1. HfPd2Ag (space group P4/mmm), Ta substituting for Hf, 1 in 8: DFT-r2SCAN (remark: doubtful) ΔE_sub 1.6 eV
2. ZrAu2Ga (space group Fm-3m), (110) surface, 11.6 Å film: DFT-HSE06 (remark: doubtful: it includes the strain energy of another functional's geometry) surface energy 1.2 J/m²
3. LaCoNiGa₅ (space group Imm2): r2SCAN+rVV10 average volume per atom 17 Å³ per atom
4. YbCuSb₂, (100)-oriented film, slab thickness of about 13 Å: DFT-HSE06 DOS within ~0.2 eV of EF 0.321 states/eV per atom
5. Ti₆ZnTe₂ (space group P-62m), neutral Vac(Ti) defect (11-fold site), supercell size: 27 atoms, reference: pure elements: DFT-HSE06 (remark: doubtful: it includes the strain energy of another functional's geometry) formation enthalpy 1.5 eV
6. Ag₂TeI₄ (space group I4/m), As(Te) defect, substitution level 1/4: DFT-PBEsol total spin magnetic moment of the cell 0.999 Bohr magnetons, largest atomic spin magnetic moment 0.374 Bohr magnetons
7. MgIrRhAl (space group F-43m): PET-OMat-S (machine-learned potential) ΔEf -0.8 eV atom⁻¹
8. Cs₂CeI₆ (space group Fm-3m): SevenNet-0 (machine-learned potential) ΔEf -1.6 eV atom⁻¹
9. UMoN₄ (space group P4/mmm): HSEsol DOS within ~0.4 eV of EF 0.271 states/eV per atom
10. Ga₄AlSb₅ (space group F222), Ge(Sb) defect (site 3 of 3), substitution level 1/15: DFT-PBEsol ΔE_sub 0.1 eV
11. BaZrO3 (space group I4/mcm): DFT-r2SCAN calculated widest band gap in the vicinity of the Fermi level 3.742 eV, calculated energy gap between occupied and unoccupied states 3.742 eV [lab value: BaZrO3 (cubic perovskite, Pm-3m): band gap = 4.8 eV (powder, UV-visible spectroscopy)]
12. β-dichromium nitride: HSE12s calculated band gap 0.0 eV [lab value: band gap = 0 eV (metallic, no gap)]